DFT results

HSE06+D3(BJ) predicts that SnGe₃S₈ in C2/m, monoclinic has a calculated direct gap Eg,dir of 1.589 eV and a harmonic mean of the directional hole effective masses of 0.532 m₀.

DFT-LDA predicts that zinc-blende MgTe has a calculated direct gap Eg,dir of 2.382 eV. Measurements on it find a band gap of 3.67 eV (2 K).

DD-RSH-CAM gives InAl3Sb2P2 in P3m1 (+0.5% uniaxial strain along [1-100]) a calculated direct gap Eg,dir of 0.754 eV.

HSE06 hybrid DFT gives CsAuZnSe₂ in Cmme, orthorhombic (+1.12% shear strain between [001] and [100]) a calculated direct gap Eg,dir of 2.817 eV.

HSE06 hybrid DFT predicts that Li3PSSe3 in Cm has a calculated direct gap Eg,dir of 3.121 eV.

HSE06@PBE predicts that Rb2PtBr6 in Fm-3m (on the lattice of Rb2PtCl6) has a calculated direct gap Eg,dir of 1.755 eV.

HSE06 hybrid DFT gives AlB2N3 in I-4m2 a calculated direct gap Eg,dir of 5.008 eV.

revTPSS gives Zr3S2Se4 in P3m1 a calculated direct gap Eg,dir of 1.013 eV.